Simulation summary

We ran GW (G₀W₀@PBE) on w-boron nitride [P63mc] (ε_[11-20] = +3%, uniaxial) and found that its computed energy band gap is 6.78 eV. In the lab, unstrained BN (phase not stated) shows a band gap of 6.0 eV.
When zirconium silicate [Cmmm] (at the lattice parameters of TiSiO4) is calculated with GW (G₀W₀@PBE), the computed energy band gap is 3.08 eV. Experiment gives unstrained ZrSiO4 (body-centred tetragonal, I41/amd) a band gap of 6.5 eV (approximate).
We ran PBE0@PBE on CaAl2ZrO6 [P4/mmm] (at the lattice parameters of PbAl2ZrO6) and found that its computed energy band gap is 4.34 eV.
We ran r2SCAN on Ru7Ni3 [Amm2] (+1.6% biaxial strain in the (100) plane) and found that its computed energy band gap is 0.00 eV.
When Y2HfTiO7 [Cm] is calculated with HSE06, the computed energy band gap is 5.91 eV.
When MnMoN2 [P-6m2] is calculated with HSEsol, the computed energy band gap is 0.00 eV.
We ran HSE06@PBE on Hf5SiN8 [R-3m] (pressurized to 5 GPa) and found that its computed energy band gap is 2.20 eV.
We ran PBE on InGaN2 [Cm] (-1.5% strain along the [010] axis, no transverse cell relaxation) and found that its computed energy band gap is 0.35 eV. Measurements on In0.5Ga0.5N (alloy, wurtzite, P63mc) find a band gap of 1.75 eV (film, 295 K, optical absorption).
We ran B3LYP on Ga2PAs [F-43m] and found that its computed energy band gap is 2.25 eV. Experiment gives Ga2PAs (alloy, F-43m) a band gap of 2.0 eV (300 K).
When TaVSiGe [Pmm2] is calculated with revPBE, the computed energy band gap is 0.00 eV.
We ran WC on Y2ScGaN4 [R-3m] and found that its computed energy band gap is 0.56 eV.
When delafossite LuAgO2 [R-3m] (at 1.5 GPa) is calculated with HSEsol, the computed energy band gap is 3.48 eV.
When mitrofanovite Pt3Te4 [R-3m] (ε_biax = +1% in the (0001) plane) is calculated with PBE+D3(BJ), the computed energy band gap is 0.00 eV. Experiment gives unstrained Pt3Te4 (trigonal layered mitrofanovite, R-3m) a band gap of 0 eV (metallic, no gap).
We ran LDA on Sn3GeO4 [Cm] (at 3 GPa) and found that its computed energy band gap is 1.17 eV.
We ran GW (G₀W₀@PBE) on Al2SeS [P-6m2] (+0.75% biaxial strain in the (0001) plane) and found that its computed energy band gap is 2.17 eV.
When cubic barium titanate [Pm-3m] (+2% biaxial strain in (001), no Poisson relaxation) is calculated with PBEsol, the computed energy band gap is 1.59 eV. When unstrained BaTiO3 (Pm-3m) is measured, the band gap is 3.41 eV (thermal gap from high-temperature equilibrium conductivity (above 600 C), conductivity minimum vs PO2).
When Sc3AlB2N6 [Amm2] (on the lattice of Ga3AlB2N6) is calculated with vdW-DF, the computed energy band gap is 0.00 eV.
When CaMg [Pm-3m] is calculated with r²SCAN+rVV10, the computed energy band gap is 0.00 eV.
When Ag5CuSn2 [Pmm2] (ε_[100] = +3%, uniaxial) is calculated with PBE, the computed energy band gap is 0.00 eV.
When SnGe5N8 [R-3m] (+2% strain along the [1-100] axis, no transverse cell relaxation) is calculated with HSE06@PBE, the computed energy band gap is 1.93 eV.
When TiSSe [P3m1] (at the lattice parameters of SnSSe) is calculated with LDA (remark: doubtful: the gap is so narrow that the bands may be crossed or inverted), the computed energy band gap is 0.14 eV.
When wurtzite zinc sulfide [P63mc] (ε_biax = -2.4% in the (0001) plane) is calculated with GW (G₀W₀@PBE), the computed energy band gap is 3.42 eV. In experiments on unstrained ZnS (2H, P63mc), the band gap is 3.91 eV (2 K, gap at Gamma).
When rhombohedral bismuth ferrite (+1.5% biaxial strain in (0001), no Poisson relaxation) is calculated with PBE, the computed energy band gap is 1.06 eV.
When indium tantalate [I41/amd] is calculated with PBEsol, the computed energy band gap is 2.73 eV.